Simulation summary

Ir₂PbS₆ in P3̄1m by GGA-PBEsol -> formation enthalpy -0.3 eV/atom
ordered Al₀.₇₅In₀.₂₅PS₃Se in P1 by HSE06 hybrid DFT (remark: doubtful: it includes the strain energy of another functional's geometry) -> formation enthalpy -0.6 eV/atom
Si₃O₄ in Pbam by r2SCAN meta-GGA -> formation enthalpy -2.1 eV/atom
CoNi12Cu3 in P4/mmm by PET-OMat-S (machine-learned potential) -> formation enthalpy 0.0 eV/atom
CaAuCdGe2 in I-4m2 by MACE-MPA-0 (machine-learned potential) -> formation enthalpy -0.4 eV/atom
Mo₂VS₄ in C2/m by PET-OMat-S (machine-learned potential) -> formation enthalpy -0.8 eV/atom
As4N6O in Pnnm by HSE06 hybrid DFT -> formation enthalpy 0.5 eV/atom
BeHg₂Te₃ in P3̄m1 by PET-OMat-S (machine-learned potential) -> formation enthalpy 0.1 eV/atom
SnBa₆O₈ in Fm3̄m by DFT-LDA -> formation enthalpy -2.6 eV/atom
Ag2Sb2MnS6 in C2/m by MS0 (remark: doubtful: it includes the strain energy of another functional's geometry) -> formation enthalpy -0.2 eV/atom
AuPtRh₂Mg₄ in R3̄m by GGA-PBEsol -> formation enthalpy -0.6 eV/atom
SbAs3S4Te2 in Cm by PET-MAD-S 1.6 (machine-learned potential) -> formation enthalpy 0.0 eV/atom
Sn₂VTiS₈ in P3̄m1 by PET-OMat-S (machine-learned potential) (remark: doubtful: it includes the strain energy of another functional's geometry) -> formation enthalpy -0.7 eV/atom
Al₆Cu₃Rh in P3m1 by PET-OMat-S (machine-learned potential) -> formation enthalpy -0.4 eV/atom
ordered Ba₀.₅Sr₀.₅BF₅ in Imm2 by GGA-PBEsol -> formation enthalpy -3.4 eV/atom
AgLaAsF in P4/nmm by r2SCAN meta-GGA -> formation enthalpy -2.1 eV/atom
CoCrRhSe4 in Cm by PET-OMat-S (machine-learned potential) -> formation enthalpy -0.4 eV/atom
strontium zirconate (SrZrO₃) in R3̄c by LAK (remark: doubtful: it includes the strain energy of another functional's geometry) -> formation enthalpy -3.7 eV/atom [experiment: SrZrO3 (orthorhombic perovskite, Pnma): formation enthalpy = -1768 kJ/mol (powder, 298.15 K, emf third-law analysis combined with binary oxide data)]
LuBaTe₂F in P4/mmm by PET-MAD-S 1.6 (machine-learned potential) -> formation enthalpy -2.5 eV/atom
GaBr₂I in C2/m by DFT-LDA (remark: doubtful: it includes the strain energy of another functional's geometry) -> formation enthalpy -1.0 eV/atom
Ta7CrAu4 in I4mm by HSE06 hybrid DFT -> formation enthalpy 0.0 eV/atom
Co3NiAl2 in Cm by optB88-vdW (remark: doubtful: it includes the strain energy of another functional's geometry) -> formation enthalpy -0.2 eV/atom
ScCa₂SbO₆ in P4/mmm by DFT-LDA (remark: doubtful: it includes the strain energy of another functional's geometry) -> formation enthalpy -2.9 eV/atom
SnSc₄PTe₂ in P2/m by r2SCAN meta-GGA -> formation enthalpy -1.3 eV/atom
Zn₂Pd₂AgAu₂ in C2/m by GGA-PBEsol -> formation enthalpy -0.3 eV/atom
ordered Zn₀.₇₅Cd₀.₂₅GeAs₁.₅Sb₀.₅ in P1 by GGA-PBEsol -> formation enthalpy 0.0 eV/atom
Pd₃FeTi₄ in P4/mmm by TM (remark: doubtful: it includes the strain energy of another functional's geometry) -> formation enthalpy -0.5 eV/atom
CoV₂ in I4/mcm by SevenNet-0 (machine-learned potential) -> formation enthalpy -0.1 eV/atom
Zn6Sn in R-3m by r2SCAN meta-GGA -> formation enthalpy 0.1 eV/atom
C₆H₂Cl₄ in P2₁/c by PET-MAD-S 1.6+D3(BJ) (machine-learned potential) (remark: doubtful: it relaxed to a cell whose proportions differ from the given one's by over 8%) -> formation enthalpy -0.1 eV/atom
IrCuO4 in Cmmm by HSE06 hybrid DFT -> formation enthalpy -0.5 eV/atom
Zn₃Ni₄Fe in P4/mmm by SevenNet-l3i5 (machine-learned potential) -> formation enthalpy -0.2 eV/atom